Simulation summary

cattierite (cobalt disulfide); PBE0; theoretical band gap: 0.9 eV [observed: band gap 0 eV (a metal, no gap)]
cubic Ba2CoWO6 [No. 225]; r2SCAN; theoretical band gap: 0.7 eV [observed: band gap 2.46 eV (powder, diffuse reflectance)]
KI [Fm-3m]; B3LYP; theoretical band gap: 5.1 eV [observed: band gap 6.0 eV (rocksalt)]
rocksalt lead selenide; HSEsol; theoretical band gap: 0.6 eV [observed: band gap 0.26 eV (halite, 298 K)]
monoclinic CuCd(SeO3)2 [No. 14]; r2SCANh; theoretical band gap: 3.2 eV
monoclinic AlVTe2O8 [No. 14], r2SCAN+rVV10 optimized structure; HISS; theoretical band gap: 4.5 eV [observed: band gap 2.9 eV (UV-vis diffuse reflectance)]
tetragonal YLF [No. 88], with r2SCAN cell and atomic positions; QSGW; theoretical band gap: 14.8 eV [observed: optical gap 10.7 eV (single crystal, reflection spectra)]
vacancy-ordered double perovskite cesium tellurium iodide, r2SCAN+rVV10 optimized structure; PBE0; theoretical band gap: 2.4 eV [observed: optical gap 1.59 eV (approximate, UV-visible diffuse reflectance)]
pyrophanite (MnTiO3) [R-3], on the r2SCAN+U structure; HLE17; theoretical band gap: 2.4 eV
trigonal cesium antimony bromide [No. 164]; HSE06; theoretical band gap: 2.6 eV [observed: optical gap 2.52 eV (powder, absorption edge)]
monoclinic Li2In2SiSe6 [No. 9]; r2SCAN; theoretical band gap: 2.0 eV [observed: band gap 2.54 eV (powder)]
gurimite (barium orthovanadate); HSE06+D3; theoretical band gap: 5.5 eV [observed: optical gap 4.0 eV (rhombohedral, fundamental absorption boundary, optical absorption)]
hexagonal nickel(II) sulfide; rev-vdW-DF2; theoretical band gap: 0.0 eV [observed: band gap 0.15 eV (hexagonal NiAs-type, low-temperature phase, single crystal, optical reflectivity)]
ThSi2-type barium digermanide, with r2SCAN cell and atomic positions; GLLB-SC; theoretical band gap: 0.0 eV [observed: BaGe2 (orthorhombic, Pnma): band gap 1.0 eV]
spinel zinc gallate; r2SCANh; theoretical band gap: 4.2 eV
monoclinic K3Ta2AsS11 [No. 9], with r2SCAN cell and atomic positions; G0W0@PBE; theoretical band gap: 3.1 eV [observed: optical gap 2.21 eV (powder, electronic absorption spectroscopy)]
orthorhombic tantalum nickel sulfide [No. 63]; B3LYP (remark: it relaxed far from the starting structure); theoretical band gap: 1.2 eV [observed: band gap 0.3 eV (single crystal, 15 K, electronic Raman scattering)]
Li2WO3(TeO3) [P21/c], on the r2SCAN structure; DD-r2SCANH with spin-orbit coupling; theoretical band gap: 5.9 eV
rhombohedral triniobium octabromide [No. 166]; B3LYP (remark: it relaxed far from the starting structure); theoretical band gap: 1.6 eV [observed: optical gap 0.37 eV (layer-dimerized low-temperature phase, single crystal, FTIR transmission spectroscopy)]
olivine-type cadmium orthogermanate; PBE+D3; theoretical band gap: 1.1 eV [observed: band gap 3.15 eV (indirect)]
spinel cadmium indium sulfide; HSE06+D3; theoretical band gap: 2.5 eV [observed: band gap 2.3 eV (spinel)]
orthorhombic barium tetratitanate [No. 59]; PBEsol; theoretical band gap: 2.9 eV [observed: band gap 3.7 eV]
LiBaB9O15 [R-3c], on the r2SCAN structure; DD-RSH-CAM with spin-orbit coupling; theoretical band gap: 10.3 eV
cubic Ba2YbTaO6 [No. 225]; HSE06, corrected for spin-orbit coupling; theoretical band gap: 4.7 eV
monoclinic potassium ytterbium tungstate [No. 15]; optB86b-vdW; theoretical band gap: 0.0 eV
orthorhombic K2CuNbS4 [No. 70], r2SCAN+rVV10 optimized structure; r2SCAN0; theoretical band gap: 3.9 eV
monoclinic Li2SO4·H2O [No. 4], with r2SCAN cell and atomic positions; LC-ωPBE; theoretical band gap: 13.4 eV
wurtzite magnesium telluride, r2SCAN+rVV10 optimized structure; PBEsol with ACBN0's U's; theoretical band gap: 3.9 eV [observed: band gap 3.49 eV (β, wurtzite, direct)]
monoclinic MoO2 [P21/c]; optB88-vdW; theoretical band gap: 0.0 eV
tetragonal Ba3InS4Cl [No. 140], r2SCAN+rVV10 optimized structure; QSGW; theoretical band gap: 5.1 eV
monoclinic strontium aluminate [No. 4]; PBE0; theoretical band gap: 6.7 eV [observed: band gap 6.5 eV]
Pb5S2I6 [C2/m], on the r2SCAN+rVV10 structure; B3LYP (remark: it relaxed far from the starting structure); theoretical band gap: 2.9 eV [observed: optical gap 2.0 eV (single crystal, 298 K, approximate value, reflectance)]